Formula; Space group; System; lab value; Method; Remark; Result
C10H6Al2F4N4; C2/m, no. 12; -; -; HSE06+D3; -; "computed minimum direct energy gap 4.912 eV; hole conductivity effective mass (directional harmonic mean) 3.372 m_0"
Ga4TeSe2S; P3m1, no. 156; -; -; SevenNet-l3i5+D3(BJ) (machine-learned potential); -; "elastic constant C44 5.34 GPa; ν_H 0.331"
rutile germanium(IV) oxide; P4_2/mnm, no. 136; -; volume 9.26 Å³/atom (diffraction); GGA-PBEsol; -; volume 9.4 A^3/atom
WCrPt6; Pmm2, no. 25; -; -; PET-OMat-S (machine-learned potential); -; volume 15.2 A^3/atom
Au4CuSn4; I-42m; -; -; MACE-MPA-0 (machine-learned potential); -; bulk modulus B_0 64 GPa
GeSb4Se7; P-3m1; -; -; HSE06 hybrid DFT; -; computed minimum direct energy gap 0.370 eV
Hf3Zr3Ta2N2; Fmmm, no. 69; -; -; r2SCAN meta-GGA; -; DOS near E_F (about ±0.2 eV) 0.554 states/eV per atom
Sr2Ni2SnSi3; Cm, no. 8; [100] axis strained uniaxially by -0.75%; -; HISS; -; volume 19.3 A^3/atom
MgFe2TaO6; R3, no. 146; -; -; GGA-PBEsol; not the ground state; magnetic moment per atom 0.90 μB per atom
Ca3YNP2; Immm, no. 71; [001] axis strained uniaxially by -0.75%; -; GW (G0W0 from HSE06); -; computed E_g 1.70 eV
Al4SiO8; C2/m, no. 12; -; -; GGA-PBEsol; -; volume 9.6 A^3/atom
Nb2TaMo6; C2/m, no. 12; [100] axis strained uniaxially by -1.5%; -; GGA-PBEsol; -; volume 15.9 A^3/atom
HfTi2P4; Immm, no. 71; -; -; r2SCAN meta-GGA; -; volume 15.6 A^3/atom
HfTiPt2Cu2In2; I-4, no. 82; -; -; GGA-PBEsol; -; E_f -0.44 eV per atom
Y2BiS2; I4/mmm, no. 139; -; -; WC; -; volume 26.6 A^3/atom
MgZnSi; P63/mmc; -; -; PET-OMat-S (machine-learned potential); -; bulk modulus B_0 62 GPa
In4GaP4Bi; R3m; -2% biaxial strain in the (0001) plane; -; GFN1-xTB (tight binding); -; volume 27.4 A^3/atom
LaCo2Zn2; I4/mmm, no. 139; in the unit cell of LaPt2Zn2; -; PBEsol+SOC; -; magnetic moment per atom 0.35 μB per atom
Sc2RuPt; Fm-3m, no. 225; -; -; HSE06 hybrid DFT; -; computed E_g 0.00 eV
ScCuOTe; R-3m, no. 166; -; -; r2SCAN meta-GGA; -; volume 17.0 A^3/atom
ZrPd2In; P4/mmm, no. 123; -; -; r2SCAN+SOC; -; E_f -0.65 eV per atom
RbBe4As3; P4/mmm, no. 123; -; -; GGA-PBEsol; -; lowest optical-branch frequency at the BZ center (negative for an imaginary mode) 62.16 1/cm
PbHgSeTe; P2/m, no. 10; -; -; PET-MAD-S 1.6 (machine-learned potential); -; E_f -0.32 eV per atom
CoPdNi; Imm2, no. 44; +1.6% (001) biaxial strain; -; PBEsol+DMFT; -; "maximum dynamically screened moment of a d shell in the paramagnetic state 1.703 Bohr magnetons; highest instantaneous on-site magnetic moment of the d electrons 1.908 Bohr magnetons"